sphalerite-type CdTe, (110) facet, 9.4 Å film by PBE0@PBE -> valence band maximum below the vacuum level 6.13 eV [observed: ionisation energy 5.8 eV ((110) face)]
copper oxide (Cu$_2$O) (Pn-3m, #224), (111) facet, 7.5 Å film by vdW-DF-cx -> valence band maximum below the vacuum level 5.02 eV [observed: ionisation energy 5.62 eV (cuprite, simple cubic, (111) face, 300 K, photoemission with 6 eV laser light)]
alpha-PbMgNa$_2$, (10-10) facet, 4.5 Å film by LDA -> valence band maximum below the vacuum level 2.47 eV
cadmium zinc sulfide (Cd$_2$Zn$_3$S$_5$) (R3m, #160), (11-20) facet, 7.8 Å film by AM05 -> valence band maximum below the vacuum level 6.19 eV
CuPt-ordered GaInSb$_2$ (R3m, #160), (11-20) facet, 9.1 Å film by PBE -> valence band maximum below the vacuum level 4.57 eV
InBP2 (R3m), (11-20) surface, 3.6 Å film by optB86b-vdW -> valence band maximum below the vacuum level 5.47 eV
Ga2TeSe (R3m), sheet, 1 layer by PBE+D3(BJ) (remark: doubtful) -> valence band maximum below the vacuum level 5.41 eV
magnesium zinc oxide (Mg$_3$Zn$_2$O$_5$) (I4/mmm, #139), (110) facet, 6.4 Å film by B3LYP -> valence band maximum below the vacuum level 6.00 eV
tin germanide (SnGe) (P6$_3$mc, #186), (10-10) facet, 7.5 Å film, hydrogen-capped by r2SCAN -> valence band maximum below the vacuum level 4.65 eV
CaFCl (P6$_3$/mmc, #194), (11-20) facet, 5.9 Å film by HSE06@PBE -> valence band maximum below the vacuum level 7.95 eV
HfSn2S5Se (Cm), sheet, 1 layer by HSE06@PBE (remark: doubtful) -> valence band maximum below the vacuum level 6.85 eV
YNaOS (P3m1), (11-20) surface, 4.2 Å film by PBE -> valence band maximum below the vacuum level 4.87 eV